Calculated properties

LiGaO2 (Fd-3m) was studied in r2SCAN meta-GGA, where its density ρ equals 5.16 g/cm^3 and its cohesive energy of the solid equals 4.70 eV per atom. Measurements on LiGaO2 (orthorhombic, Pna21) find a density of 4.175 g/cm³.
Within DFT (PBEsol), CsV3O12SeTe (#173) is found to have a calculated E_gap of 2.5 eV.
BiSrSb (#11) was studied in r2SCAN+rVV10, where its formation energy equals -0.8 eV per atom.
NaSbF6 (R-3) was studied in r2SCAN meta-GGA (remark: without LO-TO splitting), where its highest optical phonon frequency at Γ equals 653 1/cm.
Y4N2Te3 (C2/m) was studied in r2SCAN meta-GGA, where its density ρ equals 5.57 g/cm^3, its energy above the convex hull of competing phases equals 46 meV atom⁻¹ and its cohesive energy of the solid equals 5.43 eV per atom.
antiperovskite PbNd3N (#221) was studied in PBEsol, at 300 K with vibrations, where its mean atomic volume at room temperature from the PBEsol functional with lattice vibrations equals 24.79 Å³/atom.
Within r2SCAN meta-GGA, Zr3Se4 (#65) is found to have a formation energy of -1.5 eV per atom.
Within r2SCAN meta-GGA, CaSnS2 (I41/amd) is found to have an electronic contribution to the dielectric constant of 13.18.
TiNa2TeO6 (#146) was studied in PBEsol, on the structure from HSE06, where its optical dielectric constant ε∞ (PBEsol) equals 3.79.
Within r2SCAN+D4, LuHS (P4/nmm) is found to have a density ρ of 8.13 g/cm^3 and an energy above the convex hull of competing phases of 91 meV atom⁻¹.
Within r2SCAN meta-GGA, alpha-AlTmB4 (remark: 4f moments left out) is found to have a net spin moment of 0.0 μ_B/atom.
Within r2SCAN meta-GGA, Pd2RaGe (#59) is found to have a formation energy of -0.6 eV per atom.
Within r2SCAN+rVV10, Hg3Tl2S4 (#15) is found to have a low-frequency dielectric constant of 20.
plumboselite (Pb3O5Se) was studied in r2SCAN+rVV10, where its net spin moment equals 0.0 μ_B/atom.
CuYSe2 (#156) was studied in a calculation of effective masses (r2SCAN on HSE06's structure, without spin-orbit coupling), where its average effective mass of holes with the r²SCAN functional equals 0.70 mₑ, its DOS effective mass of electrons mde equals 2.33 mₑ, its lightest principal electron mass equals 0.60 mₑ, its effective electron mass mn* in the direction of largest mass equals 2.64 mₑ, its energy separation to the next conduction band at the CBM equals 2.01 eV and its valence-band DOS effective mass equals 1.18 mₑ.
Within r2SCAN+rVV10, averaged at 300 K, Bi2Sr4O (#107) is found to have a mean hole effective mass mh* of 0.39 mₑ.
NaTlI2 (I4/mcm) was studied in DFT-LDA, where its net spin moment equals 0.0 μ_B/atom.
Within a model fitted to full electron-phonon transport (PBEsol, on bands fitted to HSE06's), β-GaSe (#194) (carriers: electrons) is found to have an n-type PF_max (averaged over directions, model fitted to full electron-phonon matrix elements) of 7.6 μW/(cm K²).
Within r2SCAN meta-GGA, t-NbLaO4 is found to have a maximum zone-center phonon frequency without the nonanalytic correction of 807 1/cm, a wavenumber of the most intense Raman band in the 120–400 cm⁻¹ region of 305 1/cm, a Raman efficiency of the most intense line between 120 and 400 cm⁻¹ of 257.6 10⁻⁹ per cm and steradian, a total Raman efficiency S_tot in the 120–400 cm⁻¹ window without LO lines of 739.0 10⁻⁹ per cm and steradian and a fraction of the full spectrum's integrated Raman intensity due to the strongest line from 120 to 400 cm⁻¹ of 21 %. Measurements on NbLaO4 (monoclinic fergusonite, C2/c) find a highest zone-centre phonon of 803.4 cm⁻¹ (powder, 300 K, Raman spectroscopy).
NbTaAg2O6 (#146) was studied in r2SCAN meta-GGA, where its calculated smallest valence-to-conduction band separation at the same k-point equals 2.40 eV.
Within r2SCAN+D4, Bi3O2S2Cl (#107) is found to have a formation energy of -1.0 eV per atom.
CsHBr2 (#71) was studied in PBE0, where its formation energy equals -1.1 eV per atom.
Within HSE06 hybrid DFT, CaTeF6 (#1) is found to have a calculated E_gap of 6.5 eV.
Within r2SCAN meta-GGA, Tl4ZnB4O9 (C2) is found to have a formation energy of -1.9 eV per atom.